Calculations on Al (Fm-3m) (under a constant hydrostatic pressure of 8 GPa, in tension along [100], other stresses relaxed, stress and strain counted from the hydrostatic state) with DFT-r2SCAN (remark: past the first instability in r2SCAN) yield a transverse strain (along [010], at 32.5% tensile strain) of -4.9 %, a transverse strain (along [010], at 35% tensile strain) of -5.1 %, a transverse strain (along [010], at 37.5% tensile strain) of -5.3 %, a transverse strain (along [010], at 40% tensile strain) of -5.4 % and a transverse strain (along [010], at 42.5% tensile strain) of -5.6 %.
Calculations on gaseous MoO(NMe2)2 (name: bis(dimethylamido)oxomolybdenum) with ωB97M-V//ωB97X-D3(BJ) yield an electronic energy of the triplet relative to the singlet of 0.24 eV.
With DFT-HSE06, we obtain for O_i in a-In-Ga-O (In:Ga = 1:2) (at a site where it rests at charge 0 as a peroxide ion, with O bonded to Ga at 1.95 Å, In at 2.18 Å, and O bonded to In at 2.14 Å, In at 2.15 Å) (remark: a learned potential made the glass; not checked against measurements, and a related check on crystals missed; a single hole may be bound too weakly; one site in one model; includes a lasting rearrangement of the glass) an effective correlation energy U of -1.34 eV.
Calculations on the reaction C4H7O2* + H* → C3H8 + CO2* at a full inhibitor layer of butanoic acid (bound by nPrCOOH + OH* → C4H7O2* + H2O; 5.0 per nm²) on a-HfO₂ slab with 6.7 surface OH per nm² (1.19 nm² cell) with rev-vdW-DF2//r2SCAN+rVV10 (remark: r2SCAN+rVV10 missed its lab check on layers' densities and losses; one patch of a glass that a learned potential made) yield an activation barrier of 2.91 eV.
With harmonic transition-state theory on RPBE//rev-vdW-DF2, we obtain for the reaction Ru(acac)2(CO)2* → Ru(acac)2(CO)* + CO* on Al-terminated RuAl(100) precovered with 1.9 acac per nm² (1.61 nm² cell, acac: acetylacetonate) (remark: the barrier may be too high, as the path starts above the reactants' lowest state; the saddle has no imaginary mode on a rigid slab; any barrier to entering the layer is left out; may be too fast, as any rise to the separated fragments isn't counted) a log10 of the reaction probability per collision from the gas (300 °C, if the layer doesn't block it) of -22.0.
Calculations on Mo in place of one Co atom 0.1 Å below the Co/Si-terminated CoSi(100) surface with rev-vdW-DF2 yield a height of Mo above the clean surface's top atoms of 0.36 Å, a displacement of Mo from the lattice site of 0.42 Å, a distance from Mo to the nearest Si of 2.44 Å, a distance from Mo to the nearest Co of 2.87 Å, a Bader charge of Mo of 0.08 e and a largest displacement of a host atom of 0.12 Å.
With optB88-vdW//rev-vdW-DF2, we obtain for the N(CH₃)₂(ads) layer on C49-TiSi₂(021) (Si-term., a < c < b) (1.36 nm² cell) (remark: not checked against measurements) a mean formation energy per adsorbate (5.2 per nm², against CH4(g), NH3(g) and H2(g)) of 1.24 eV and a mean formation energy per adsorbate (5.9 per nm², against CH4(g), NH3(g) and H2(g)) of 1.48 eV.
Calculations on interstitial B (Bᵢ) in diamond cubic Si with DFT-HSE06 (remark: a lower state may be missing; the guest may have taken a host atom's site; this method missed its lab check) yield a transition level above valence band (+1/-1) of 0.92 eV and a transition level below conduction band (+1/-1) of 0.22 eV.
With transition-state theory on r2SCAN+rVV10, we obtain for bis(tert-butylimido)bis(dimethylamido)molybdenum adsorbed on a full inhibitor layer of acetic acid (bound by AcOH → C2H3O2* + ½ H2; 7.4 per nm²), less one molecule per cell, on bare W(110) (1.48 nm² cell, gas at 10 Pa) (remark: not checked against measurements; with estimated vibrations) a log10 of the equilibrium fractional coverage by the intact molecule, ignoring reactions (250 °C) of -10.8.
With rev-vdW-DF2, we obtain for the reaction Mo((CH3)3CN)2(N(CH3)2)2(NH)* → Mo((CH3)3CN)2(N(CH3)2)(NH)* + N(CH3)2* on Mo/N-terminated β-Mo2N(001) (remark: this method missed its lab check) an activation barrier from the adsorbed reactant of 0.42 eV.
With B2GP-PLYP-D3(BJ)//ωB97X-D3(BJ), we obtain for the gas-phase dissociative electron attachment e⁻ + Ru(NH2) → Ru⁻ + NH2 (remark: not checked against measurements; an atom's spin-orbit lowering may be too small) a thermochemical threshold energy at 0 K of 1.78 eV.
With DFT-PBEsol, we obtain for tetragonal WSi₂ (I4/mmm) (C11b structure, under a constant hydrostatic pressure of 4 GPa, in shear on (110) along [1-11], other stresses relaxed, stress and strain counted from the hydrostatic state) (remark: not checked against measurements) an ideal shear strength (first peak of the true stress) of 30.1 GPa and an engineering shear strain at the peak stress of 24.5 %.
With binary-encounter-Bethe (BEB) theory on Hartree-Fock orbitals with an ωB97M-V threshold, we obtain for gaseous AsH2(NH2) (name: aminoarsine) (remark: not checked against measurements) an electron-impact ionization rate coefficient (Maxwellian electrons, kT = 2 eV) of 2.5e-16 m³/s, an electron-impact ionization rate coefficient (Maxwellian electrons, kT = 3 eV) of 1.9e-15 m³/s, an electron-impact ionization rate coefficient (Maxwellian electrons, kT = 5 eV) of 1.1e-14 m³/s and an electron-impact ionization rate coefficient (Maxwellian electrons, kT = 10 eV) of 5.5e-14 m³/s.
With rev-vdW-DF2 on r2SCAN+rVV10 geometries, we obtain for one Ru atom on free-standing pristine monolayer 1T-PtS2 (remark: not checked against measurements; may not be converged; a trap on the path costs more to leave; assumes that the spin changes freely) a barrier to pass through the sheet from where it lands of 1.01 eV.
With CCSD(T)//ωB97X-D3(BJ), we obtain for gaseous NiI(NH2) (name: amidoiodonickel) (remark: not checked against measurements) a vertical ionization energy of 9.00 eV and an adiabatic electron affinity of 2.39 eV.
Calculations on CH₃* → CH₂* + H* on Ru(10-11) with RPBE//rev-vdW-DF2 yield an activation barrier from the adsorbed reactant of 0.47 eV.
Calculations on gaseous Mo(CO)2(N2) (name: dicarbonyl(dinitrogen)molybdenum) with PBE0-D3(BJ)//ωB97X-D3(BJ) (remark: not checked against measurements) yield a vertical electron affinity of 1.15 eV, an adiabatic electron affinity of 1.21 eV and an anion vertical detachment energy of 1.23 eV.
With rev-vdW-DF2//r2SCAN+rVV10, we obtain for the reaction BH3(g) → BH2* + H* (dissociative adsorption; BH2 goes to the Ge atom and H to the Si atom) at the two atoms of one dimer (bare Si and bare Ge) on otherwise H-covered Si(001)-2×1 (2.36 nm² cell) (remark: r2SCAN+rVV10 missed its lab check on barriers; other bonds change too) a reverse barrier of 0.31 eV.
With r2SCAN+rVV10, we obtain for the 180° domain wall on (21-30) in wurtzite MgS (an IDB* with a kink every 2½ cells, whose step moves those kinks, at -3% biaxial strain across the polar axis) (remark: this method missed its lab check) an expansion across the wall of 9 pm.
With HSE06 on r2SCAN geometries, we obtain for a Ga atom (neighbours O at 1.86, 1.86 and 1.87 Å; nearest metal Zn at 2.96 Å; 1.63 Å from the defect) with the most spin in its sphere at an O vacancy (charge +1; the missing O was bonded to 2 Ga and 1 Zn; nearest metals Ga at 1.6 Å, Zn at 2.0 Å, Ga at 2.9 Å, Zn at 3.0 Å and Ga at 3.4 Å) in amorphous oxide of Ga and Zn in the atomic ratio 1:5 (remark: not checked against measurements; a learned potential made the glass; this method's Ga and In couplings were 30 to 70% too small in two measured radicals; the isotropic part lacks core polarization; this form is never the stable one in HSE06) an isotropic ⁶⁹Ga hyperfine coupling of 2006 MHz, a principal ⁶⁹Ga hyperfine value (smallest in size) of 1932 MHz, a principal ⁶⁹Ga hyperfine value (middle in size) of 1935 MHz and a principal ⁶⁹Ga hyperfine value (largest in size) of 2152 MHz.
With PBE0-D3(BJ), we obtain for the gas-phase reaction GaEt3(NH3) → GaEt3 + NH3 a Ga-N distance to the leaving ligand in the reactant of 2.194 Å, a total Wiberg-Mayer bond order to the leaving ligand of 0.39, a relaxed force constant of the bond that breaks of 63 N/m, a Bader charge on the leaving ligand in the reactant of 0.10 e and an electronic dissociation energy to unrelaxed fragments of 90 kJ/mol.
With RPBE, we obtain for rock-salt ScS (Fm-3m) a lattice constant a of 5.268 Å. Measurements on it find a = 5.172 Å (300 K, powder X-ray diffraction).
Calculations on adsorbed Sn cluster of size n = 4 on Ta(110) (lowest form found, unreacted with the surface) with DFT-PBEsol (remark: the same calculation in r2SCAN+rVV10 missed its lab check) yield a binding energy per atom against isolated adatoms (positive if bound) of 0.36 eV, an energy to detach one atom as an isolated adatom of 0.63 eV and an energy to split into adsorbed clusters of 2 and 2 atoms of 0.70 eV.
Calculations on N on the O site (N_O) in β-Ga₂O₃ (threefold (two tetrahedral Ga neighbors) O site, neutral, 1 unpaired electron, averaged over directions) with HSE06 (partly with r2SCAN force constants) + T-matrix and Boltzmann transport (remark: the same calculation in r2SCAN missed its lab check; leaves out scattering by the defect's spin or reorientation) yield a lattice thermal conductivity at 300 K (1e17 defects/cm³) of 16.2 W/(m K), a lattice thermal conductivity at 300 K (1e18 defects/cm³) of 16.2 W/(m K), a lattice thermal conductivity at 300 K (1e19 defects/cm³) of 16.2 W/(m K), a lattice thermal conductivity at 300 K (1e20 defects/cm³) of 16.0 W/(m K) and a lattice thermal conductivity at 300 K (1e21 defects/cm³) of 14.5 W/(m K).